Calculated properties

We ran DFT (PBEsol) on SiO₂ (silica) (Cc, no. 9) and found that its lowest optical phonon at the zone centre (negative if imaginary) is 39.66 cm⁻¹.
When Ti2MoAl5 (P4/mmm) is calculated with PET-OMAD-S (machine-learned potential), the bulk modulus is 122 GPa.
When L12 ScPt₃ (Pm3̄m, no. 221) (+4.5% uniaxial strain along [001]) is calculated with DFT (PBE), the density of states within about 0.2 eV of the Fermi level is 0.687 states/eV per atom and the mean Fermi velocity is 3.823 10⁵ m/s.
When hafnon (hafnium silicate) (at 3 GPa) is calculated with DFT (PBE) (remark: doubtful), the mean electron mass is 3.62 electron masses.
When CsCl-type AgCd (-1.2% uniaxial strain along [111]) is calculated with r2SCAN meta-GGA, the density of states within about 0.2 eV of the Fermi level is 0.240 states/eV per atom, the mean Fermi velocity is 16.11 10⁵ m/s, the Drude plasma energy (mean over directions) is 9.322 eV, the Drude plasma energy (in the basal plane) is 9.288 eV, the Drude plasma energy (along c) is 9.390 eV and the resistivity times mean free path, ρλ (mean over directions) is 9.053 10⁻¹⁶ Ω m².
When ScAuGe (F4̄3m, no. 216) is calculated with PET-OMat-S+D3(BJ) (machine-learned potential), the mean lattice thermal conductivity at 300 K is 12.98 W/(m K) and the mean lattice thermal conductivity at 300 K with a single isotope of each element is 13.07 W/(m K).
When zinc-blende cadmium sulfide (-3.6% biaxial strain in the (001) plane) is calculated with DFT (PBEsol), the hole mass (harmonic mean over directions) is 0.254 m_e, the shear modulus (Hill average) is 15.76 GPa, the Young's modulus (Hill average) is 43.84 GPa, the energy relative to the unstrained cell is 10.40 meV/atom and the mean in-plane stress, positive in tension is -1.908 GPa. When unstrained CdS (P63mc) is measured, the Young's modulus is 45 GPa. When unstrained CdS (hexagonal, P63mc) is measured, the shear modulus is 15 GPa (293 K, polycrystal average from single-crystal data). When unstrained CdS (wurtzite, P63mc) is measured, the hole mass is 0.8 m_e.
When VTiSi4 (F222) is calculated with r2SCAN meta-GGA, the longitudinal speed of sound in a polycrystal is 8.853 km/s, the transverse speed of sound in a polycrystal is 5.535 km/s and the elastic Debye temperature is 768.2 K.
We ran r2SCAN meta-GGA on HfTaC2 (P-3m1) (remark: without LO-TO splitting) and found that its top optical phonon is 656 cm⁻¹.
When rock-salt zirconium nitride is calculated with r2SCAN meta-GGA (remark: without LO-TO splitting), the top optical phonon is 488 cm⁻¹.
When NbN (niobium nitride) (I4₁md, no. 109) is calculated with DFT (PBE), the volume is 10.9 Å³ per atom. Measurements on NbN (Fm-3m) find a volume of 10.52 Å³/atom (diffraction).
When PtCu (P6₃/mmc, no. 194) is calculated with DFT (PBEsol), the volume is 14.8 Å³ per atom.
We ran EAM (force field) on L10 titanium aluminide (+3% biaxial strain in the (001) plane) and found that its volume is 17.2 Å³ per atom.
When rutile tin dioxide (-3% biaxial strain in the (001) plane, other dimensions held) is calculated with PBEsol+D3, the lowest optical phonon at the zone centre (negative if imaginary) is -94.83 cm⁻¹.
We ran r2SCAN+SOC on AlCu (P4/mmm, no. 123) and found that its volume is 13.0 Å³ per atom. Measurements on AlCu (C2/m) find a volume of 14.03 Å³/atom (diffraction).
When cubic antiperovskite potassium auride oxide is calculated with DFT (PBEsol) (remark: without LO-TO splitting), the top optical phonon is 241 cm⁻¹.
We ran PET-OMAD-S (machine-learned potential) on dolomite-type CdMgC₂O₆ (R3̄, no. 148) and found that its elastic constant C44 is 41.09 GPa, its Poisson's ratio (Hill average) is 0.304, its longitudinal speed of sound in a polycrystal is 6.417 km/s, its transverse speed of sound in a polycrystal is 3.405 km/s and its elastic Debye temperature is 520.8 K.
We ran DFT (PBEsol) on NbP (niobium phosphide) (P6̄m2, no. 187) and found that its resistivity times mean free path, ρλ (in the basal plane) is 45.34 10⁻¹⁶ Ω m² and its resistivity times mean free path, ρλ (along c) is 30.47 10⁻¹⁶ Ω m².
We ran PET-OMAD-S (machine-learned potential) on Ru₂Ir (P3̄m1, no. 164) and found that its volume is 13.6 Å³ per atom.
We ran DFT (PBE) on K₄IF₃ (Pm3̄m, no. 221) and found that its mean electron mass is 0.51 electron masses.
When 2H-silicon (+0.8% uniaxial strain along [11-20]) is calculated with GW (G0W0@PBE), the calculated smallest direct gap is 1.546 eV. Experimentally, unstrained Si (phase not stated) has a smallest direct gap of 3.4 eV (4 K).
We ran DFT (PBEsol) on LiGa (Fd3̄m, no. 227) (-3% biaxial strain in the (001) plane, other dimensions held) (remark: doubtful) and found that its density of states within about 0.2 eV of the Fermi level is 0.108 states/eV per atom, its Drude plasma energy (mean over directions) is 2.784 eV and its Drude plasma energy (in the basal plane) is 2.701 eV.
We ran HSE06 hybrid DFT on TiSiC₂ (P3m1, no. 156) (-2% uniaxial strain along [0001]) and found that its calculated band gap is 1.76 eV.
When hcp Sc (P63/mmc) is calculated with DFT (PBE), the density of states within about 0.2 eV of the Fermi level is 1.995 states/eV per atom, the mean Fermi velocity is 2.334 10⁵ m/s, the shear modulus (Hill average) is 30.24 GPa, the Young's modulus (Hill average) is 76.77 GPa, the elastic constant C11 is 99.56 GPa and the elastic constant C12 is 39.66 GPa. Experimentally, it has a shear modulus of 29.1 GPa (CRC handbook value), a Young's modulus of 74.4 GPa (CRC handbook value), a C11 of 99.3 GPa (single crystal) and a C12 of 39.7 GPa (single crystal).